Simulation summary

Calculations on Ca3Ni4Ga7 [C2/m, No. 12] with r2SCAN yield a width of hyperbolic range of 0.00 eV and a mean interband ε2 from 800 to 2500 nm of 48.
Calculations on Mn2HfSe4 [P4_122, No. 91] with r2SCAN with spin–orbit coupling yield a magnetic anisotropy constant of -0.017 MJ/m³ and a magnetic anisotropy energy of -0.0089 meV per magnetic atom.
Calculations on TiZnSb [P4/nmm, No. 129] with r2SCAN yield a mean interband ε2 from 800 to 2500 nm of 15.
With r2SCAN, we obtain for LiSb3O4I2 [Amm2, No. 38] a quadrupole coupling size (O) of 4.08 MHz and a highest NQR line (O) of 1.20 MHz.
With r2SCAN+U, we obtain for Cu5SnO4(BO3)2 [P21/c] a nearest neighbours (B–O) of 1.36 Å, a nearest neighbours (Cu–O) of 1.88 Å and a nearest neighbours (Sn–O) of 2.02 Å.
Calculations on Ba6NiPt2 [C2/m, No. 12] with r2SCAN+rVV10 yield an interband ε2 (0.5 eV) of 36, an interband ε2 (0.75 eV) of 22, an interband ε2 (1 eV) of 17, an interband ε2 (1.25 eV) of 13, an interband ε2 (1.5 eV) of 13 and an interband ε2 (2 eV) of 8.0.
With r2SCAN+rVV10, we obtain for C30H30N6O4 [P-1, No. 2] a volume of 9 Å³/atom. Experiment gives it a volume of 9.46 Å³/atom (120 K, diffraction).
With r2SCAN, we obtain for L11 PtAg [R-3m, No. 166] a bulk modulus of 182 GPa.
Calculations on NaAgZr2F11 [P-1, No. 2] with r2SCAN yield a mean Bader basin volume (Na) of 8.7 Å³, a mean Bader basin volume (Ag) of 15.2 Å³, a mean Bader basin volume (Zr) of 9.6 Å³ and a mean Bader basin volume (F) of 16.0 Å³.
Calculations on Tl2HgZrCl6 [R3, No. 146] with r2SCAN+rVV10 yield an electrons per atom (filled shells, Cl 3p) of 5.4 and a band centre from the valence band top (filled shells, Cl 3p) of -2.01 eV.
Calculations on WMnP2 [P6_3/mmc, No. 194] with r2SCAN yield a states at the Fermi level per eV per atom of its element (W 5d) of 0.47, a states at the Fermi level per eV per atom of its element (Mn 3d) of 0.87 and a states at the Fermi level per eV per atom of its element (P 3p) of 0.10.
Calculations on Cs2Pa3UO12 [R-3m] with r2SCAN yield a states at the Fermi level of 0.53 per eV per atom.